| Compound | Symmetry | observed | Functional | Result |
|---|---|---|---|---|
| Sn5Si3 | P3m1 | - | GFN1-xTB (tight binding) | elastic tensor component C44 14.41 GPa |
| B2 RhAl | Pm-3m | - | DFT (PBEsol) | elastic tensor component C44 120.2 GPa; Poisson's ratio from the Hill-averaged bulk and shear moduli 0.297; polycrystalline longitudinal elastic wave velocity vl 6.501 km/s; polycrystalline transverse sound velocity 3.495 km/s; Debye characteristic temperature from elastic data 492.5 K |
| CsBa2PI2 | P-6m2, #187 | - | SevenNet-l3i5 (machine-learned potential) | elastic tensor component C44 8.15 GPa; Poisson's ratio from the Hill-averaged bulk and shear moduli 0.261; polycrystalline longitudinal elastic wave velocity vl 2.772 km/s; polycrystalline transverse sound velocity 1.576 km/s; Debye characteristic temperature from elastic data 145.5 K |
| Mn3Co2Al3 | P-6m2, #187 | - | SevenNet-0 (machine-learned potential) | elastic tensor component C44 35.86 GPa |
| MgCu4S4Se | R3m | - | PET-OMat-S (machine-learned potential) | elastic tensor component C44 8.84 GPa; Poisson's ratio from the Hill-averaged bulk and shear moduli 0.412; polycrystalline longitudinal elastic wave velocity vl 4.622 km/s; polycrystalline transverse sound velocity 1.785 km/s; Debye characteristic temperature from elastic data 224.7 K |
| zirconium dioxide | P4_2/nmc, #137 | Poisson's ratio 0.31 (298 K, partially stabilised with 3 mol% Y2O3) | PET-MAD-S 1.6+D3(BJ) (machine-learned potential) | elastic tensor component C44 33.04 GPa; Poisson's ratio from the Hill-averaged bulk and shear moduli 0.314 |
| alpha-cristobalite silicon dioxide | - | C44 67.2 GPa (Brillouin scattering) | rigid-ion Morse (force field) | elastic tensor component C44 69.62 GPa |
| HfZrTaN3 | P-3m1, #164 | - | MACE-MPA-0 (machine-learned potential) | elastic tensor component C44 136.0 GPa; Poisson's ratio from the Hill-averaged bulk and shear moduli 0.344; polycrystalline longitudinal elastic wave velocity vl 6.044 km/s; polycrystalline transverse sound velocity 2.945 km/s; Debye characteristic temperature from elastic data 435.6 K |